Calculated properties

hafnium titanate in No. 113 by HSE06 hybrid DFT → calculated lowest direct band-gap energy E_dir 4.082 eV
Hf3V2C3N2 in No. 139 by r2SCAN meta-GGA → C33 474.1 GPa, C44 154.9 GPa, Poisson's ratio (Hill) 0.217, longitudinal wave velocity of the polycrystalline aggregate 6.865 km s⁻¹, transverse wave speed cT in a polycrystalline solid 4.126 km s⁻¹, θD from elastic constants 612.2 K
CuInC4N4 in P-43m by LAK (remark: doubtful) → hole effective mass mh* harmonically averaged over directions 6.435 mₑ
Ba2NiPtO6 in P3m1 by DFT (PBEsol) → a-axis length 5.607 Å, cell length c 5.177 Å, crystal density 7.358 g/cm^3, mean nearest-neighbour distance 2.077 Å
Sr3PbCu2O6 in P1, Cm order by DFT (PBEsol) → a-axis length 5.258 Å, unit cell dimension b 5.258 Å, cell length c 6.796 Å, crystal density 6.686 g/cm^3, mean nearest-neighbour distance 2.119 Å
Mn3Fe2Co3 in No. 25 by SOGGA (remark: doubtful: it includes the strain energy of another functional's geometry) → enthalpy of formation -0.03 eV/atom
FePt3 in No. 123 by DFT (PBEsol) → cell volume per atom 14.3 Å^3/atom [measured: FePt3 (Pm-3m): volume = 14.42 Å³/atom (diffraction)]
Sr4In2Zn6Sn3Ge5 in Fmm2, +1.5% biaxial strain in the (001) plane by HISS → calculated band gap Eg 0.00 eV
gamma-Si3N4 in Fd-3m, +3% biaxial strain in the (111) plane by r2SCAN meta-GGA → threshold energy for strong absorption (10 per micrometer) 6.027 eV, optical reflectivity at a wavelength of 589 nm 15.06 %, index of refraction n for 589 nm light 2.268, 589 nm extinction coefficient 0.000, index of refraction n for 193 nm light 2.900, 193 nm extinction coefficient 0.254 [measured: unstrained Si3N4 (amorphous): refractive index = 2.05 (298 K)]
digallium trisulfide in No. 8, uniaxial [001] strain of +1.6%, laterally clamped by HSE06 hybrid DFT → calculated band gap Eg 2.59 eV [measured: unstrained Ga2S3 (Cc): band gap = 3.2 eV]
GeSi7C2 in Imm2 by PET-OMat-S (machine-learned potential) → lowest zone-center optical phonon frequency (negative if imaginary) 76.12 1/cm
Ru2Co3Si10 in No. 166, under 5 GPa by DFT (PBEsol) → density of states N(E) averaged over approximately EF ± 0.4 eV 0.381 states/eV per atom
Sn3S4Te2 in No. 156, +2% isotropic strain within the (0001) plane by SCAN+rVV10 → cell volume per atom 26.5 Å^3/atom
Co2Pd2Fe in No. 107 by HISS → calculated band gap Eg 0.00 eV
C10H6Tl2F4N4 in No. 12 by HSE06+D3(BJ) → cell volume per atom 12.7 Å^3/atom
Rb4ZrTiSb4 in No. 23 by PBEsol+DMFT → largest paramagnetic-state d-shell local moment at long times 0.081 μ_B, largest instantaneous d-shell magnetic moment 1.576 μ_B
PbGeBr4 in No. 10 by DFT-LDA (remark: doubtful) → hole effective mass mh* harmonically averaged over directions 0.706 mₑ, total-energy difference E − E_C2 -1.36 meV/atom
Zr2Pt2S3Se5 in Pm by r2SCAN+rVV10 → mean Zr-site bond distance (CN = 6) 2.648 Å
In4BPAs4 in Imm2 by r2SCAN meta-GGA → enthalpy of formation -0.17 eV/atom
Pt5Ni in No. 65 by PET-OMat-S (machine-learned potential) → enthalpy of formation -0.05 eV/atom
Ga2In2P3As in No. 119 by HSE06 hybrid DFT → enthalpy of formation -0.38 eV/atom
H4CoO2Br2 in No. 12 by M08-SO → magnetization M 0.33 μB per atom
V6CrOsRu4 in No. 71 by r2SCAN meta-GGA → density of states N(E) averaged over approximately EF ± 0.4 eV 1.081 states/eV per atom
C8H4As2 in P21/c by TASK (remark: doubtful) → conduction-band effective mass 1.90 mₑ